Simulation summary

crystal	space group	case	method	remark	theoretical E_g [eV]	experimental value
EuMn2Bi2	No. 164	-	r²SCAN+SOC	not the ground state	0.00	-
SrSnO3	No. 74	+0.75% shear strain between [010] and [100]	r2SCAN meta-GGA	-	2.55	unstrained SrSnO3 (Pnma): band gap = 3.9 eV (powder, 295 K, UV-Vis-NIR reflectance)
MnCu2Al Heusler alloy	-	-	HISS	-	0.00	band gap = 0 eV (Heusler, metallic, no gap)
Cs2RbRhCl6	Fm-3m	+4.5% shear strain between [110] and [001]	HSE06 hybrid DFT	-	3.50	-
IrO2	No. 136	-3.6% biaxial strain in the (110) plane, other dimensions held	GGA-PBEsol	-	0.00	unstrained IrO2 (rutile, P42/mnm): band gap = 0 eV (metallic, no gap)
zircon-type BNbO4	-	-	mBJ	-	3.43	-
RbRhS2	No. 166	-	BLYP	-	1.04	-
HfW2O8	P-3m1	-	DFT-LDA	doubtful: it relaxed to a cell whose proportions differ from the given one's by over 8%	3.58	-